DFT results

PET-OMat-S (machine-learned potential) gives IrAgCu (space group #156) a ΔH_f of 0.17 eV per atom.
DFT-PBEsol predicts that NaYbS2 (space group R-3m) (on the lattice of NaYbSe2) (remark: 4f levels left out) has a computed bandgap of 2.52 eV. Measurements on unstrained NaYbS2 (R-3m) find an optical gap of 2.7 eV (roughly, at an unstated temperature, by optical absorption).
PBEsol+D3(BJ) predicts that Se (selenium) (space group #152) has a polycrystalline shear modulus in the Voigt-Reuss-Hill approximation of 29.55 GPa, a Hill-averaged Young's modulus of 72.27 GPa and a total-energy difference E − E_P3221 of 0.00 meV atom⁻¹. Measurements on it find a shear modulus of 6.6 GPa (trigonal gray, polycrystal) and a Young's modulus of 23.4 GPa (hexagonal, isotropic average of single-crystal elastic constants, ultrasonics).
PET-OMat-S (machine-learned potential) predicts that L12 PdAu₃ (uniaxial strain ε = +3% along [001]) has a lowest zone-center optical phonon frequency (negative if imaginary) of 80.68 1/cm.